First-principles data

GeSiO3 in Amm2 by PBEsol => computed smallest direct gap 2.733 eV
Ge$_{6}$SSe$_{3}$Te$_{2}$ in C2/m, #12 by PBEsol => lowest optical phonon at the zone centre (negative if imaginary) -101.1 cm⁻¹
Al$_{4}$Se$_{3}$S in P3m1, #156, on the lattice of Ga4Se3S by PBEsol0 => computed band gap 2.20 eV
SrLaFeTiO$_{6}$ in F$\bar{4}$3m, #216, -0.75% uniaxial strain along [111] by LAK => net moment 0.24 μB/atom
SnGeSb$_{4}$Te$_{8}$, two-dimensional structure, -1% uniaxial strain along a shortest lattice vector by HSE03 => computed band gap 0.70 eV
B2 AgLa, +1% biaxial strain in the (001) plane by PBE => volume 28.2 Å³/atom; vs measured: unstrained AgLa (Pm-3m): volume = 26.58 Å³/atom (diffraction)
Zr$_{9}$Mo$_{4}$Co in P6$_{3}$/mmc, #194 by PBE => lattice constant a 8.802 Å, lattice constant c 8.409 Å
Li$_{2}$Co$_{3}$SbO$_{8}$ in R$\bar{3}$m, #166 by PBE (remark: doubtful) => computed band gap 0.78 eV
β-lithium beryllium silicate, +2.25% uniaxial strain along [010] by CHGNet 0.3.0+D3(BJ) (machine-learned potential) => volume 8.8 Å³/atom; vs measured: unstrained Li2BeSiO4 (Pc): volume = 8.88 Å³/atom (diffraction)
Hf$_{3}$ZrO$_{8}$ in C222, #21 by PET-OMat-S (machine-learned potential) => volume 14.3 Å³/atom
Sn$_{2}$PtS$_{2}$Se$_{4}$, two-dimensional structure, +1.6% biaxial strain in its plane by PBEsol => energy relative to the unstrained cell 5.142 meV/atom, mean in-plane stress, positive in tension 1.357 N/m
Li$_{2}$Sn$_{2}$O$_{5}$ in Ccc2, #37 by PBE => mean electron mass 0.43 m_e
WReS$_{4}$ in P$\bar{6}$m2, #187, at 2 GPa by r2SCAN => computed band gap 0.00 eV
InN (indium nitride) in F$\bar{4}$3m, #216, at 3 GPa by B3LYP => computed smallest direct gap 0.865 eV; vs measured: InN (zincblende, F-43m) at ambient pressure: band gap = 0.61 eV (direct)
ZnSnO$_{3}$ (zinc metastannate) in C2/m, #12, -1.5% uniaxial strain along [001] by PW91 => energy relative to the unstrained cell 0.812 meV/atom, uniaxial stress, positive in tension -1.367 GPa
AlGaN$_{2}$ in R$\bar{3}$m, #166 by PBE => volume 9.1 Å³/atom
Ag1 Mn3 N1 in P-4m2, #115 by MACE-MPA-0 (machine-learned potential) (remark: doubtful) => volume 12.4 Å³/atom; vs measured: Ag1 Mn3 N1 (Pm-3m): volume = 12.99 Å³/atom (diffraction)
Bi1 Fe2 O6 Ti1 in R3, #146 by PBEsol => lattice constant a 5.270 Å, lattice constant c 14.06 Å, density 6.846 g/cm³, mean distance to the nearest neighbour 1.984 Å
Mg$_{2}$WB$_{6}$ in P6/mmm, #191 by PBEsol => energy of formation -0.22 eV/atom
TiP-type ZrAs in P63/mmc by PBEsol => lattice constant a 3.782 Å, lattice constant c 12.83 Å, density 6.946 g/cm³, mean distance to the nearest neighbour 2.678 Å; vs measured: a = 3.8, c = 12.87 Å (hexagonal)
GaPN$_{2}$O in Cm, #8, -1.5% biaxial strain in the (001) plane by SevenNet-0 (machine-learned potential) => volume 12.0 Å³/atom
GeSi2O6 in C2, -1% uniaxial strain along [100] by PET-MAD-S 1.6 (machine-learned potential) => volume 12.9 Å³/atom
LiAlW$_{2}$O$_{8}$ in P2, #3, -1.5% biaxial strain in the (100) plane by HSE06@PBE => computed band gap 4.88 eV
As1 Br1 Hg2 in R3m, #160 by PET-MAD-S 1.6 (machine-learned potential) => volume 31.9 Å³/atom
TiSiO$_{4}$ (titanium orthosilicate) in P6$_{3}$, #173, at 12 GPa by PBE => volume 14.9 Å³/atom
Ca$_{3}$Ga in Fm$\bar{3}$m, #225, at 6 GPa by MACE-MPA-0 (machine-learned potential) => volume 24.9 Å³/atom
AlSb in P4/mmm by optB88-vdW (remark: doubtful: it includes the strain energy of another functional's geometry) => energy of formation 0.22 eV/atom; vs measured: AlSb (F-43m): formation enthalpy = -50.4 kJ/mol
GaB$_{5}$N$_{5}$As in P3m1, #156 by GFN1-xTB (tight binding) => density of states within about 0.4 eV of the Fermi level 0.347 states/eV per atom
HfTaO$_{4}$ in P$\bar{4}$m2, #115 by r2SCAN => density of states within about 0.2 eV of the Fermi level 0.691 states/eV per atom
Cd$_{2}$SSe in P3m1, #156 by PBEsol => volume 26.5 Å³/atom
Bi$_{3}$SbTe$_{6}$, two-dimensional structure, +2.4% biaxial strain in its plane by HSE06 => ionization energy 5.68 eV
Gd$_{3}$CoAu$_{5}$ in R$\bar{3}$, #148 by PBE+U => energy of formation -0.60 eV/atom